First-principles data

In2Au (Fm-3m), +0.5% (110) biaxial strain by DFT-LDA -> calculated E_g 0.0 eV; vs experiment: unstrained In2Au (Fm-3m): band gap 0 eV (a metal, no gap)
ZrHfMgCaN4 (P2/m) by DD-r2SCANH -> calculated E_g 1.9 eV
cubic BN, +0.8% (110) biaxial strain by HSE -> calculated E_g 5.8 eV; vs experiment: unstrained BN (zinc blende, F-43m): band gap 6.1 eV (indirect)
stannite-type ZnCu2SiTe4, +1.5% uniaxial deformation along [110], cell otherwise fixed by B3LYP -> calculated E_g 1.2 eV; vs experiment: unstrained ZnCu2SiTe4 (tetragonal, I-42m): band gap 1.47 eV
AlCu2Si2 (P-3m1) by r²SCAN -> calculated E_g 0.0 eV
Zn5CdTe6 (R3m) by optB86b-vdW -> calculated E_g 0.8 eV
MgInAlO4 (R3m) by TASK -> calculated E_g 4.4 eV
Hf2TaS2Se4 (P3m1) by DFT-LDA -> calculated E_g 0.0 eV
ordered CsLaS0.5Se1.5 (P3m1), -0.75% (0001) biaxial strain by r²SCAN -> calculated E_g 2.6 eV
ordered Hg0.25Zn0.75S0.25Te0.75 (Amm2) by HSEsol -> calculated E_g 0.9 eV
Pt2Se2ClF3 (P1), on the lattice of Pt2Te2ClF3 by DD-r2SCANH -> calculated E_g 2.9 eV
Zr3SeTe5 (P3m1), -0.8% (0001) biaxial strain by rVV10 -> calculated E_g 0.0 eV